DFT results

Formula, Symmetry, System, Method, Theoretical band gap [eV], observed
Sr2NiAgSi6, Amm2, -, SG4, 0.00, -
Be2SnGeBi2As2, C2, -, LDA, 0.00, -
Ag3IrAu2, P4/mmm, -, HSE06, 0.00, -
Sc2InAlN4, R3m, +0.75% biaxial strain in the (0001) plane, HSE06, 2.07, -
AlGe2Sb, I-42d, lattice fixed to that of GaGe2Sb, LDA, 0.33, -
Zr3Ti3Ge2P, P-62m, -, HISS, 0.00, -
In2NAs, P3m1, -3% biaxial strain in the (10-10) plane, rSCAN, 0.00, -
BAl3N3P, Amm2, -, HSE06, 1.72, -
Nb3Cu, Pm-3n, -, HSE06, 0.00, -
MgCd2Zn2Te5, Imm2, -, DD-RSH-CAM, 2.34, -
CuPS3, P42/mnm, under uniaxial strain of +1.2% in the [001] direction, DD-r²SCANH, 2.41, "unstrained CuPS3 (P42/mnm): band gap 2.2 eV (298 K, UV-vis diffuse reflectance)"
BaSiF6, R-3m, -, HSE06, 10.04, -
InAl6N7, R3m, "uniaxial ε_[0001] = +1%, ε⊥ = 0", r²SCAN+D3(BJ), 1.68, -
InGaO2, C2/c, -, PBEsol, 0.00, -
CsRbHCl, R3m, "(0001) biaxial strain, ε∥ = +1.6%, ε⊥ = 0", evGW0@r²SCAN, 6.11, -
KNa2P, Fm-3m, -, PBEsol, 0.99, -